First-principles data

| formula | symmetry | experiment | method | remark | result |
|---|---|---|---|---|---|
| full-Heusler SnMnNi2 | - | volume 13.85 Å³/atom (diffraction) | PBE | - | atomic volume 13.9 Å³ per atom |
| YAB (yttrium aluminum borate) | - | Debye temperature 820 K (calorimetric, approximate value, from 1.5-25 K data, specific heat) | HSEsol | - | characteristic Debye temperature Θ 788 K |
| sellaite (magnesium fluoride) | - | a = 4.625, c = 3.052 Å (diffraction) | HSEsol | - | lattice parameter along the a axis 4.595 Å; unit-cell edge length c 3.034 Å |
| Si (silicon) | - | volume 20.02 Å³/atom (298 K, diffraction) | optB88-vdW | - | atomic volume 20.5 Å³ per atom |
| WOF4 (tungsten oxide tetrafluoride) | P-1 | - | r2SCAN | - | lattice parameter along the a axis 5.099 Å; b-axis length 8.695 Å; unit-cell edge length c 8.724 Å; interaxial angle alpha 112.29 degrees; ∠(a, c) 93.61 degrees; unit cell angle ∠(a, b) 93.71 degrees |
| Fe2LuO4 | R-3m | optical gap 0.5 eV (roughly, the onset of charge transfer from Fe²⁺ to Fe³⁺, at an unstated temperature, from optical transmittance, on a single crystal) | B3LYP | - | calculated band gap 1.60 eV |
| α-tungsten monoboride | I41/amd | bulk modulus 381 GPa (powder, radial X-ray diffraction in a diamond anvil cell to 36 GPa) | r2SCAN | - | incompressibility 362 GPa |
| perovskite KCoF3 | Pm-3m | highest zone-centre phonon 423 cm⁻¹ (at room temperature, by infrared reflectivity, on a single crystal) | B3LYP | without LO-TO splitting | highest-frequency Γ mode without LO–TO splitting 399 cm-1 |
| EuK2SiSe5 | P21/c | - | optB88-vdW | - | formation energy per atom -1.16 eV per atom |
| hcp Re | P63/mmc | bulk modulus 360 GPa (hexagonal close-packed, ultrasonic) | optB86b-vdW | - | incompressibility 379 GPa |
| orthorhombic barium iodide | - | a = 8.922, b = 5.304, c = 10.695 Å (diffraction, on the paper's own axes) | LDA | - | lattice parameter along the a axis 8.641 Å; b-axis length 5.123 Å; unit-cell edge length c 10.448 Å |
| enargite-type copper thiophosphate | - | volume 17.52 Å³/atom (diffraction) | optB88-vdW | - | atomic volume 17.7 Å³ per atom |